| Formula | Space group | System | Functional | Remark | Result | measured |
|---|---|---|---|---|---|---|
| orthorhombic hydrogen silsesquioxane | Ccc2 | - | r2SCAN+D4 | - | volume 13.1 Å³ per atom | H2Si2O3 (R-3): volume = 13.20 Å³/atom (diffraction) |
| tetragonal copper(I) tetrabromoaluminate | P-42c | - | r2SCAN+rVV10 | - | net magnetic moment μ 0.00 μB per atom | - |
| Ti2Ge | P63/mmc | - | r²SCAN | - | volume 15.6 Å³ per atom | - |
| orthorhombic TiLaS3 | Pnma | - | HSE06 | - | theoretical min. direct gap 1.25 eV | - |
| monoclinic RuTiGa14Bi8O36 | P2 | - | r2SCANh | - | volume 13.0 Å³ per atom | - |
| trigonal cadmium chloride | P-3m1 | - | G0W0 from r2SCAN | - | theoretical QP gap at the G0W0 level 5.98 eV | CdCl2 (R-3m): band gap = 6.4 eV (single crystal, near-normal-incidence reflectance) |
| trirutile copper(II) tantalate | - | (111) slab | r2SCAN+U+rVV10 | may be polar | specific surface energy 1.44 J/m^2 | - |
| triclinic Sn6InCd6Ag14GdTe14Se14 | P1 | - | r2SCAN+rVV10 | - | density 5.90 g/cm3; decomposition energy ΔEd (compound minus competing phases) 79 meV/atom; E_coh 3.07 eV/atom | - |
| tetragonal Cu3CsO4 | P4/mmm | - | r2SCAN+U+rVV10 | - | net magnetic moment μ 0.00 μB per atom | - |
| orthorhombic Pd2Ta | Immm | - | LDA | - | formation energy per atom -0.51 eV/atom | - |
| hexagonal Al4SiC4 | P6_3mc | - | r²SCAN | - | formation energy per atom -0.19 eV/atom | - |
| orthorhombic SnRu2Sc4Ba | Cmcm | - | r2SCAN+rVV10 | - | formation energy per atom -0.62 eV/atom | - |
| hexagonal V3Ca3Sr2O13 | P6_3/m | - | r2SCAN+U | - | density 3.63 g/cm3; decomposition energy ΔEd (compound minus competing phases) 25 meV/atom | - |
| orthorhombic HgAg2GeTe4 | Pmn2_1 | - | r2SCAN+rVV10 | - | formation energy per atom -0.09 eV/atom | - |
| orthorhombic TcHfSi2 | Pbam | (100) slab | r²SCAN | - | work function 3.95 eV | - |
| Hf6Ga2Pb3C3 | R-3m | - | r²SCAN | - | average surface energy of the equilibrium crystal shape 0.70 J/m^2; fractional area of the dominant set of symmetry-equivalent faces on the Wulff polyhedron 68 %; degree of flatness of the equilibrium particle shape 4.04; elongation of the Wulff polyhedron 1; sphericity of the equilibrium crystal shape 0.66; formation energy at a particle size of 5 nm -0.520 eV/atom | - |
| trigonal CdBi8Sr3O24 | P-31m | - | r2SCAN+rVV10 | - | net magnetic moment μ 0.00 μB per atom | - |
| triclinic Rb3Ba5TiNb3O17 | P1 | - | r²SCAN | - | rigidity modulus 24 GPa; Young's modulus 62 GPa | - |
| monoclinic Ti6Mg22O27 | P2/m | - | r²SCAN | - | rigidity modulus 136 GPa; Young's modulus 323 GPa | - |
| LiIn2Al2As3Se2 | I-4m2 | - | r2SCAN+rVV10 | - | rigidity modulus 26 GPa; Young's modulus 67 GPa | - |
| monoclinic Ga2Si2O7 | P2_1/c | - | r²SCAN | - | rigidity modulus 67 GPa; Young's modulus 176 GPa | - |
| monoclinic AlInCdGeN4 | Pc | - | r2SCAN+rVV10 | - | formation energy per atom -0.54 eV/atom | - |
| trigonal Cr6CsGe5Te18 | P-3m1 | - | r2SCAN+rVV10 | the magnetic order is undecided | net magnetic moment μ 0.00 μB per atom | - |
| trigonal TcTi7La8Sb8O48 | P312 | - | r2SCANh | - | volume 13.6 Å³ per atom | - |